Within PET-OMat-S (machine-learned potential), Ba2ZnOsO6 [Fm-3m] is found to have a mean atomic volume of 13.8 Å³ per atom. In experiments on unstrained BaTiO3 (P4mm), the volume is 12.85 Å³/atom (diffraction). Within PBE, tetragonal BaTiO3 [P4mm] (-1.5% biaxial strain in the (100) plane) is found to have a mean atomic volume of 13.1 Å³ per atom. CoCr₃Zn₂O₈ [C2/m] was studied in PBE+U, where its mean atomic volume equals 10.6 Å³ per atom. Within PET-MAD-S 1.6 (machine-learned potential), AlIn₃Sb₃As [R3m] is found to have a mean atomic volume of 31.7 Å³ per atom. Pt2CuAl6 [I4/mmm] (+0.75% biaxial strain in the (001) plane) was studied in EAM (force field), where its mean atomic volume equals 17.0 Å³ per atom. Within MACE-MPA-0+D3(BJ) (machine-learned potential), BiSbSe₃ [R3m] is found to have a mean atomic volume of 27.3 Å³ per atom. CoPd [P4/mmm] was studied in LDA, where its mean atomic volume equals 12.3 Å³ per atom. Within PBE, DyNi2As4 [Fddd] is found to have a mean atomic volume of 19.4 Å³ per atom. Experimentally, HfN (Fm-3m) has a volume of 11.53 Å³/atom (diffraction). HfN [P63/mmc] was studied in PET-MAD-S 1.6 (machine-learned potential), where its mean atomic volume equals 11.5 Å³ per atom. HfCo₂Si₂ [I4/mmm] (at 4 GPa) was studied in PBEsol, where its mean atomic volume equals 12.7 Å³ per atom. Within PET-MAD-S 1.6 (machine-learned potential), ZrTaGe2 [Immm] is found to have a mean atomic volume of 17.9 Å³ per atom. InScN₂ [P4/mmm] (+1% uniaxial strain along [110]) was studied in r²SCAN, where its mean atomic volume equals 12.2 Å³ per atom. Si2GeO6 [C222] (at 5 GPa) was studied in PET-OMAD-S+D3(BJ) (machine-learned potential), where its mean atomic volume equals 13.9 Å³ per atom. Zr₂HfSiO₈ [Amm2] was studied in MACE-MPA-0 (machine-learned potential), where its mean atomic volume equals 11.2 Å³ per atom. As measured, NbN (P-6m2) has a volume of 10.44 Å³/atom (diffraction). WC-type NbN [P-6m2] was studied in PBEsol, where its mean atomic volume equals 10.8 Å³ per atom. Ti₃ZrN₄ [Cmmm] (+1% uniaxial strain along [100]) was studied in r²SCAN, where its mean atomic volume equals 10.3 Å³ per atom. Within r²SCAN, GaInPAs [Pm] (-3% biaxial strain in the (100) plane) is found to have a mean atomic volume of 23.1 Å³ per atom. Within GFN1-xTB (tight binding), InGa3P4 [R3m] (-1.2% uniaxial strain along [1-100]) is found to have a mean atomic volume of 23.0 Å³ per atom. Within PBEsol, SnSiO₄ [P2] is found to have a mean atomic volume of 14.0 Å³ per atom. Experimentally, unstrained Sn2Li7 (Cmmm) has a volume of 17.84 Å³/atom (diffraction). Within r²SCAN, Sn₂Li₇ [Cmmm] (+1% uniaxial strain along [010]) is found to have a mean atomic volume of 17.7 Å³ per atom. Within MACE-MPA-0 (machine-learned potential), Al₂ScGaO₆ [R3] (-0.8% biaxial strain in the (11-20) plane) is found to have a mean atomic volume of 9.7 Å³ per atom. Pd₃Pt₃GeSi₂ [P6̄2m] (+1.2% biaxial strain in the (0001) plane) was studied in PET-OMat-S (machine-learned potential), where its mean atomic volume equals 15.2 Å³ per atom. Within PBEsol, Ca2ZrPbO6 [P4/mmm] is found to have a mean atomic volume of 14.2 Å³ per atom. When CaAl2 (Fd-3m) is measured, the volume is 21.49 Å³/atom (diffraction). C15 CaAl2 [Fd-3m] was studied in PET-OMat-S (machine-learned potential), where its mean atomic volume equals 21.5 Å³ per atom. Hf2SeS [Imm2] was studied in LDA, where its mean atomic volume equals 17.4 Å³ per atom. When ThSi (Pnma) is measured, the volume is 24.08 Å³/atom (diffraction). ThSi [Pm-3m] was studied in MACE-MPA-0 (machine-learned potential), where its mean atomic volume equals 24.2 Å³ per atom. InGa2Al2As5 [I-4m2] (+3% biaxial strain in the (001) plane) was studied in GFN1-xTB (tight binding), where its mean atomic volume equals 23.8 Å³ per atom. ZrHfSe₂Te₂ [P2/m] (+1.2% uniaxial strain along [001]) was studied in r2SCAN+D3(BJ), where its mean atomic volume equals 28.6 Å³ per atom. Within PET-OMat-S (machine-learned potential), Co₇Pd [Fmmm] is found to have a mean atomic volume of 11.5 Å³ per atom. Within PBEsol, CoTiAl [I4mm] is found to have a mean atomic volume of 13.3 Å³ per atom. Experimentally, Ta2O5 (Pmmm) at ambient pressure has a volume of 12.73 Å³/atom (diffraction). Ta₂O₅ [I4/mmm] (at 4.5 GPa) was studied in PET-OMAD-S (machine-learned potential), where its mean atomic volume equals 18.3 Å³ per atom. Within LDA, HfSiC₂ [P6₃mc] (+1.5% biaxial strain in the (0001) plane) is found to have a mean atomic volume of 13.0 Å³ per atom.